Simulation summary

SevenNet-l3i5 (machine-learned potential) predicts that Mg$_3$O$_5$Si [R3m] has a formation enthalpy of -2.61 eV atom⁻¹.
PBE predicts that Al$_2$Sn [Immm] has a formation enthalpy of 0.16 eV atom⁻¹.
SevenNet-0 (machine-learned potential) gives HfO$_4$Si [P2$_1$] a formation enthalpy of -3.07 eV atom⁻¹. In experiments on HfO4Si (I41/amd), the formation enthalpy is -2050 kJ/mol (powder, 298 K, drop solution calorimetry).
PBE gives AsGaP$_2$Sb$_2$ [Cm] a formation enthalpy of 0.05 eV atom⁻¹.
r²SCAN+D3(BJ) gives monoclinic LiAsBr4 [C2/m] a formation enthalpy of -1.05 eV atom⁻¹.
PET-OMat-S (machine-learned potential) predicts that ordered GeSe$_{0.5}$Te$_{0.5}$ [Cm] (Cm ordering, 39% unlike pairs) has a formation enthalpy of -0.15 eV atom⁻¹.
revPBE predicts that ordered Hf$_{0.25}$Zr$_{0.75}$C [C2/m] (remark: doubtful: it includes the strain energy of another functional's geometry) has a formation enthalpy of -0.95 eV atom⁻¹.
PET-OMat-S (machine-learned potential) gives BInNSb [R3m] a formation enthalpy of 0.10 eV atom⁻¹.
vdW-DF-C09 gives ordered Zr$_{0.5}$Ti$_{0.5}$Te$_2$ [Cmc2$_1$] (remark: doubtful: it includes the strain energy of another functional's geometry) a formation enthalpy of -0.64 eV atom⁻¹.
PBE gives InO$_3$Sc [P2/m] a formation enthalpy of -2.40 eV atom⁻¹.
PBEsol gives AuMg$_6$Sb [Amm2] a formation enthalpy of -0.20 eV atom⁻¹.
PBE gives CaLaO$_6$Ta$_2$ [Fm$\bar{3}$m] a formation enthalpy of -2.72 eV atom⁻¹.
PBE gives D022 Al$_3$Mo a formation enthalpy of -0.26 eV atom⁻¹.
MACE-MPA-0 (machine-learned potential) gives TiTaS4 [Cmmm] a formation enthalpy of -1.05 eV atom⁻¹.
LDA predicts that Sn2SSe3 [P3m1] has a formation enthalpy of -0.37 eV atom⁻¹.
PBE+D3(BJ) predicts that Li$_4$N$_2$Sr [I4$_1$/amd] (remark: doubtful: it includes the strain energy of another functional's geometry) has a formation enthalpy of -0.57 eV atom⁻¹.
RPBE predicts that CdO$_3$Zn$_2$ [Cm] has a formation enthalpy of -1.19 eV atom⁻¹.
PBE gives tetragonal YMnBi2 [I4/mmm] a formation enthalpy of -0.29 eV atom⁻¹.
TPSS predicts that Al$_2$AsInP$_2$ [P3m1] has a formation enthalpy of -0.43 eV atom⁻¹.
r²SCAN+D3(BJ) gives Cl$_2$Se$_3$ [P2$_1$/c] a formation enthalpy of -0.25 eV atom⁻¹.
PBEsol predicts that ordered Mg$_{0.5}$Zn$_{0.5}$Se [R3m] has a formation enthalpy of -0.92 eV atom⁻¹.
SevenNet-l3i5 (machine-learned potential) predicts that MgZnO2 [R-3m] has a formation enthalpy of -2.00 eV atom⁻¹.
r2SCAN gives ReMo3S5Te3 [P3m1] (remark: doubtful: it includes the strain energy of another functional's geometry) a formation enthalpy of -0.56 eV atom⁻¹.
PET-OMAD-S (machine-learned potential) predicts that GeSi9 [Imm2] has a formation enthalpy of 0.00 eV atom⁻¹.
SevenNet-0 (machine-learned potential) predicts that Sr2ZrSnO6 [P4mm] has a formation enthalpy of -2.73 eV atom⁻¹.
PBE gives Fe$_2$Hg$_4$Nd [Pmn2$_1$] a formation enthalpy of 0.17 eV atom⁻¹.
r2SCAN gives Al2NP [P-6m2] (remark: doubtful: it includes the strain energy of another functional's geometry) a formation enthalpy of -0.07 eV atom⁻¹.
SCAN gives BrCl$_2$Cs$_3$ [Immm] (remark: doubtful: it includes the strain energy of another functional's geometry) a formation enthalpy of -2.21 eV atom⁻¹.
PBEsol predicts that Co$_2$Ni$_2$Pd [R$\bar{3}$m] has a formation enthalpy of 0.09 eV atom⁻¹.
PW91 gives CoNi$_2$Sn$_6$ [I4/mmm] a formation enthalpy of -0.15 eV atom⁻¹.
rev-vdW-DF2 predicts that ordered Sn$_{0.5}$Ge$_{0.5}$S$_{0.5}$Te$_{0.5}$ [R3m] has a formation enthalpy of -0.31 eV atom⁻¹.
SevenNet-0+D3(BJ) (machine-learned potential) gives InGaO2 [R3m] a formation enthalpy of -1.29 eV atom⁻¹.